Computed values

1. orthorhombic WSi [#38]: r²SCAN N(E) within ~0.4 eV of EF 0.328 states/eV per atom, max. Γ phonon freq. (computed cell) 437.2 1/cm
2. AlB2-type MnB2 [P6/mmm], +1.12% shear strain between [0001] and [11-20]: optB88-vdW N(E) within ~0.4 eV of EF 0.283 states/eV per atom, highest spin magnetic moment among all atomic sites 2.276 μ_B, strain energy Es 0.369 meV atom⁻¹, shear stress τ 1.384 GPa; vs experimental value: unstrained MnB2 (P6/mmm): ordered moment = 2.6 μB (powder, for Mn, neutron diffraction)
3. orthorhombic CaCdCu4O6 [#25]: HISS N(E) within ~0.4 eV of EF 0.192 states/eV per atom
4. triclinic Hf2SnSTeSe4 [#1]: PBEsol N(E) within ~0.4 eV of EF 0.363 states/eV per atom
5. tetragonal ZnAl4Si [#141]: LAK N(E) within ~0.4 eV of EF 0.352 states/eV per atom
6. monoclinic SnHfNb2S8 [#10]: LDA N(E) within ~0.4 eV of EF 0.449 states/eV per atom
7. Ba2Co3IrAs4 [C222]: BLYP N(E) within ~0.4 eV of EF 0.718 states/eV per atom, electron spin polarization in an energy window around EF 9.33 %, highest spin magnetic moment among all atomic sites 0.587 μ_B
8. tetragonal ScZrRuCo [#99]: r²SCAN N(E) within ~0.4 eV of EF 0.446 states/eV per atom
9. PdAu4In [P-1]: HSEsol N(E) within ~0.4 eV of EF 0.261 states/eV per atom
10. HfMoSi4C6 [Pmm2]: HSE06 N(E) within ~0.4 eV of EF 0.124 states/eV per atom
11. cubic SiGe2P4 [#227]: HSE06 N(E) within ~0.4 eV of EF 0.378 states/eV per atom, max. Γ phonon freq. (computed cell) 404.8 1/cm, Ge3P4–Si3P4 mixing energy (Fd-3m endmembers as reference) 57.32 meV atom⁻¹
12. tetragonal MnFeZnAl3 [#139], at the lattice parameters of MnFeAgAl3: PBEsol N(E) within ~0.4 eV of EF 0.763 states/eV per atom, electron spin polarization in an energy window around EF -48.34 %, highest spin magnetic moment among all atomic sites 1.959 μ_B
13. rhombohedral Sn2Si3 [#160]: BEEF-vdW N(E) within ~0.4 eV of EF 0.050 states/eV per atom
14. tetragonal CoNiMn2 [#123]: LDA (VWN) N(E) within ~0.4 eV of EF 0.922 states/eV per atom, electron spin polarization in an energy window around EF 25.67 %, highest spin magnetic moment among all atomic sites 3.126 μ_B
15. tetragonal Sc2BiSbSe2 [#99]: N12 N(E) within ~0.4 eV of EF 0.448 states/eV per atom, ScSbSe–ScBiSe mixing energy (P4/nmm endmembers as reference) 1.981 meV atom⁻¹
16. orthorhombic YMnCoGe2 [#22]: LAK N(E) within ~0.4 eV of EF 0.439 states/eV per atom, electron spin polarization in an energy window around EF -24.31 %, highest spin magnetic moment among all atomic sites 3.637 μ_B
17. tetragonal La2MnZnN [#123]: PBEsol N(E) within ~0.4 eV of EF 0.721 states/eV per atom, G_Hill 46.28 GPa, Hill-averaged Young's modulus 117.3 GPa, highest spin magnetic moment among all atomic sites 2.258 μ_B, ν (Hill average) 0.267, longitudinal sound speed in the polycrystalline material 4.613 km s⁻¹
18. orthorhombic FeCo2PtB2 [#42]: PBEsol N(E) within ~0.4 eV of EF 0.928 states/eV per atom, electron spin polarization in an energy window around EF -50.56 %, max. Γ phonon freq. (computed cell) 570.6 1/cm, highest spin magnetic moment among all atomic sites 1.979 μ_B
19. tetragonal Sc4NbV3Si4 [#121]: PBEsol+SOC N(E) within ~0.4 eV of EF 0.863 states/eV per atom, highest spin magnetic moment among all atomic sites 0.040 μ_B
20. monoclinic Zr6Al2GaC3 [#12], (001)-plane biaxial strain: -1%: PBEsol N(E) within ~0.4 eV of EF 0.427 states/eV per atom, strain energy Es 3.112 meV atom⁻¹, average in-plane stress (tensile positive) -3.010 GPa
21. orthorhombic RuGe [#62]: WC N(E) within ~0.4 eV of EF 0.807 states/eV per atom
22. triclinic CoPt2Pd [#2]: vdW-DF-cx N(E) within ~0.4 eV of EF 1.307 states/eV per atom, electron spin polarization in an energy window around EF -48.87 %, highest spin magnetic moment among all atomic sites 1.982 μ_B
23. monoclinic In3AlPNSb2 [#6]: BEEF-vdW N(E) within ~0.4 eV of EF 0.164 states/eV per atom
24. tetragonal Ir6SiGe [#121]: rSCAN N(E) within ~0.4 eV of EF 0.569 states/eV per atom, Ir3Si–Ir3Ge mixing energy (I4/mcm endmembers as reference) 2.365 meV atom⁻¹
25. tetragonal Ag2Cu2BiSb [#115]: r²SCAN N(E) within ~0.4 eV of EF 0.358 states/eV per atom, max. Γ phonon freq. (computed cell) 177.7 1/cm, AgCuSb–AgCuBi mixing energy (F-43m endmembers as reference) -0.136 meV atom⁻¹
26. tetragonal Zn4Hf4Bi3Sb [#107]: HSE06 N(E) within ~0.4 eV of EF 0.339 states/eV per atom, ZnHfBi–ZnHfSb mixing energy (P4/nmm endmembers as reference) 4.382 meV atom⁻¹
27. YZrSb2 [C2/m]: HSE06 N(E) within ~0.4 eV of EF 0.415 states/eV per atom
28. Mg2HfZr7Zn2 [I4mm], +3% uniaxial strain along [001], other dimensions held: HSE06 N(E) within ~0.4 eV of EF 0.602 states/eV per atom, strain energy Es 5.527 meV atom⁻¹, tension-positive uniaxial stress 2.215 GPa
29. hexagonal SrCo3Al2 [#191]: PBEsol N(E) within ~0.4 eV of EF 1.104 states/eV per atom, electron spin polarization in an energy window around EF -50.23 %, max. Γ phonon freq. (computed cell) 393.9 1/cm, highest spin magnetic moment among all atomic sites 0.763 μ_B
30. orthorhombic CrMo2Pd6Zn3 [#65]: vdW-DF (remark: not the ground state) N(E) within ~0.4 eV of EF 0.578 states/eV per atom, electron spin polarization in an energy window around EF 27.43 %, highest spin magnetic moment among all atomic sites 3.144 μ_B
31. orthorhombic Ag4Ni [#69]: HSE06 N(E) within ~0.4 eV of EF 0.339 states/eV per atom
32. BaCaNb2B8 [Immm]: LDA N(E) within ~0.4 eV of EF 0.273 states/eV per atom